LiTiAl6 (P4/mmm, no. 123) | DFT-r2SCAN | volume: 15.7 A^3/atom
Mg2Rh5AlB2 (P4/mbm, no. 127) | DFT-r2SCAN | volume: 12.6 A^3/atom
ZrCuSiP (P4/nmm) | DFT-r2SCAN | volume: 15.2 A^3/atom
Sc3SbTe2 (Immm, no. 71) | r²SCAN+rVV10 | volume: 25.2 A^3/atom
Zn3Se2S (Cc) | DFT-r2SCAN | volume: 21.6 A^3/atom
Sc2NiAl8 (P4/mmm) | DFT-r2SCAN | volume: 16.4 A^3/atom
RbY(SeO3)2 (Pnma, no. 62) | r²SCAN+rVV10 | volume: 16.8 A^3/atom [experiment: volume = 17.33 Å³/atom (298 K, diffraction)]
ZnTiN2 (P3m1) | DFT-r2SCAN | volume: 10.6 A^3/atom
CuCdAlTe3 (Cm) | DFT-r2SCAN | volume: 29.8 A^3/atom
LiNi4Zn8 (I4/mmm, no. 139) | DFT-r2SCAN | volume: 13.4 A^3/atom
Ni8SiP2 (Immm, no. 71) | DFT-r2SCAN | volume: 10.7 A^3/atom
Cd4Te2SeS (I-42m, no. 121) | DFT-r2SCAN | volume: 30.9 A^3/atom
La2AlGe6 (Amm2), no spin | DFT-r2SCAN | volume: 22.7 A^3/atom
SrAs2O6 (P-31m) | r²SCAN+rVV10 | volume: 12.3 A^3/atom
LaTiGe3 (P63/mmc, no. 194) | DFT-r2SCAN | volume: 20.4 A^3/atom
VSi (P213) | DFT-r2SCAN | volume: 13.1 A^3/atom
Ni3RuSi2 (Pmc21) | DFT-r2SCAN | volume: 11.4 A^3/atom
ZnC4O4·2H2O (C2/c) | r²SCAN+rVV10 | volume: 9.7 A^3/atom [experiment: volume = 10.27 Å³/atom (295 K, diffraction)]
Ti2B (I4/mcm, no. 140) | DFT-r2SCAN | volume: 12.6 A^3/atom
Ca2NI (P63/mmc, no. 194) | r²SCAN+rVV10 | volume: 22.4 A^3/atom
Sr2CaMoO6 (P21/c, no. 14) | DFT-r2SCAN | volume: 13.8 A^3/atom [experiment: volume = 13.79 Å³/atom (diffraction)]
HfPtZn2 (F-43m) | DFT-r2SCAN | volume: 15.9 A^3/atom
C49 HfGe2 | DFT-r2SCAN | volume: 17.8 A^3/atom [experiment: volume = 18.03 Å³/atom (diffraction)]
UCuAs2 (P4/nmm, no. 129) | DFT-r2SCAN | volume: 19.0 A^3/atom